Calculated properties

compound & space group & system & method & remark & result & observed \\
\hline
AgCoF6 & P-1 & - & r²SCAN+U & - & MFP above which phonons contribute half of κ$_{L}$ at 300 K from the Boltzmann transport equation with r²SCAN+U 16.0 nm; four-phonon scattering fraction for heat-carrying modes at 300 K from the Boltzmann transport equation with r2SCAN+U 16.0 % & - \\
CuZn$_{2}$AlS$_{4}$ & I$\bar{4}$, No. 82 & temperature: 300 & r2SCAN & - & highest principal lattice thermal conductivity (LTC) at 300 K from an r2SCAN phonon BTE calculation 12.13 W/m-K; isotopically pure average lattice thermal conductivity at 300 K (r2SCAN, BTE) 12.24 W/m-K; four-phonon contribution to the total scattering rate of heat-carrying phonons at 300 K (BTE, r2SCAN) 13.6 %; phonon MFP at 50% of cumulative κ$_{L}$ at 300 K from the Boltzmann transport equation with r2SCAN 337.9 nm; lattice contribution to the thermal conductivity along a at 300 K (Boltzmann transport, r2SCAN functional) 12.08 W/m-K; lattice thermal conductivity along the b axis at 300 K (BTE, r2SCAN) 12.08 W/m-K & - \\
Y$_{2}$Ir$_{3}$Si & R$\bar{3}$m, No. 166 & - & r²SCAN with the coupling to phonons & - & electronic specific heat coefficient γ calculated with r2SCAN 13.45 mJ/(mol K²) & - \\
Ta$_{2}$Be & I4/mcm, No. 140 & (0 0 1) slab & r2SCAN & - & surface energy 3.06 J/m² & - \\
Ag$_{2}$BeSiS$_{4}$ & I$\bar{4}$, No. 82 & - & r2SCAN & - & E$_{f}$ -0.66 eV/atom & - \\
VFe & Fd-3m & (111) surface & r2SCAN & - & surface energy 2.43 J/m² & - \\
A15 Nb3Al & Pm-3n & (221) surface & r2SCAN & - & surface energy 2.22 J/m² & - \\
Bi$_{3}$SbTe$_{6}$ & P2$_{1}$/m, No. 11 & - & derived from perturbation theory for the dielectric response (r²SCAN) & - & refractive index for light polarised along the slowest principal axis 5.00; mean Born dynamical charge on Bi 5.05 e & - \\
Nb$_{4}$NiGe & I422, No. 97 & - & r2SCAN & - & G-modulus 99 GPa; Young's modulus 255 GPa & - \\
Ba2CuIrO6 & I4/m & gap: own, wavelength: 248, period: 100, width: 30, height: 150 & r²SCAN, with independent particles & - & film RI at 248 nm 2.04; imaginary part of the film's refractive index at 248 nm 1.01 & - \\
UMn & Fd$\bar{3}$m, No. 227 & (3 1 1) slab & PBEsol & - & surface energy 2.41 J/m² & - \\
Na$_{2}$MgSiO$_{4}$ & Pc, No. 7 & - & HSE06 & - & calculated bandgap 5.59 eV & - \\
AuCdSn & F-43m & - & r2SCAN & - & intraband plasma energy at the r2SCAN level 6.78 eV; line resistivity at 8 nm linewidth and 300 K (square cross-section, r2SCAN) 23.8 μΩ cm; electrical resistivity due to phonon scattering at 77 K, calculated with Ziman's formula and the r2SCAN functional 1.92 μΩ cm; electron mean free time in the Drude model at 300 K 11.75 fs; phonon-limited (1/ρ)(dρ/dT) at T = 300 K from r2SCAN 0.343 % per K; resistivity anisotropy ρ$_{max}$/ρ$_{min}$ (r2SCAN) 1.00 & - \\
ScZr$_{4}$N$_{4}$ & C2/m, No. 12 & - & isotropic Eliashberg theory in r²SCAN & - & superconducting critical temperature T$_{c}$ from the isotropic Eliashberg equations 5.2 K & - \\
Cs$_{2}$Ga$_{6}$Ge$_{3}$Te$_{14}$ & P$\bar{3}$m1, No. 164 & (10$\bar{1}$1) slab & r²SCAN+rVV10 & - & surface energy 0.42 J/m² & - \\
Ca$_{3}$Cr$_{2}$O$_{7}$ & Cmc2$_{1}$, No. 36 & - & an independent-particle absorption spectrum (r²SCAN+U) & - & maximum theoretical power conversion efficiency (PCE) of a solar absorber layer 100 nm thick 13.7 % & - \\
VCr & Pm$\bar{3}$m, No. 221 & - & Meep, on r²SCAN & - & polarization extinction ratio (PER) of the wire grid at 248 nm 28.2 dB; wire-grid polarizer transmittance at 248 nm 65 % & - \\
Ba$_{6}$Ga$_{2}$O$_{8}$(O$_{2}$) & I4/m, No. 87 & temperature: 300 & r2SCAN & - & highest principal lattice thermal conductivity (LTC) at 300 K from an r2SCAN phonon BTE calculation 1.54 W/m-K; isotopically pure average lattice thermal conductivity at 300 K (r2SCAN, BTE) 1.53 W/m-K; four-phonon contribution to the total scattering rate of heat-carrying phonons at 300 K (BTE, r2SCAN) 13.3 %; phonon MFP at 50% of cumulative κ$_{L}$ at 300 K from the Boltzmann transport equation with r2SCAN 6.8 nm; lattice contribution to the thermal conductivity along a at 300 K (Boltzmann transport, r2SCAN functional) 1.52 W/m-K; lattice thermal conductivity along the b axis at 300 K (BTE, r2SCAN) 1.52 W/m-K & - \\
KCuZrS$_{3}$ & Cmcm, No. 63 & - & phonons at Γ and the response to a field (r²SCAN) & - & static dielectric constant ε$_{s}$ (AMSET input) 35.7; effective energy of the polar optical phonons 31 meV & - \\
Cu$_{2}$MgSiSeS$_{3}$ & Pmn2$_{1}$, No. 31 & temperature: 300 & Boltzmann equation in r²SCAN & - & average lattice thermal conductivity at 300 K (r2SCAN) 3.69 W/m-K; lowest directional κ$_{L}$ at 300 K (r2SCAN, phonon BTE) 2.95 W/m-K; ratio of κ$_{L}$ in the most conductive direction to that in the least conductive at 300 K (Boltzmann transport, r²SCAN) 1.44; mean phonon Γ/ω at 300 K (r2SCAN BTE) 2.89 %; relative coherence contribution to the lattice thermal conductivity at 300 K (BTE, r2SCAN) 4.06 % & - \\
K$_{2}$Ti$_{4}$O$_{9}$ & C2/m, No. 12 & - & DD-r²SCANH & - & calculated bandgap 5.80 eV & band gap 3.54 eV (optical absorption edge) \\
YWO4 & Cmmm & - & r²SCAN+U & - & E$_{f}$ -2.91 eV/atom & - \\
Li$_{2}$BaMnV$_{2}$O$_{8}$ & P$\bar{3}$, No. 147 & - & r²SCAN+U & without scattering by spins & κ$_{L}$ along a at 300 K (BTE, r2SCAN+U) 3.24 W/m-K; lattice thermal conductivity along the b axis at 300 K (BTE, r2SCAN+U) 3.24 W/m-K; κ$_{L}$ along c at 300 K (r2SCAN+U, phonon BTE) 2.81 W/m-K; lattice thermal conductivity along the most conductive direction at 300 K (BTE, r2SCAN+U) 3.24 W/m-K; κ$_{l}$,avg (300 K, isotopically pure, BTE, r²SCAN+U) 3.12 W/m-K & - \\
Zn$_{3}$AlRhO$_{6}$ & R3m, No. 160 & - & r2SCAN & - & volume per atom 10.9 Å3/atom & - \\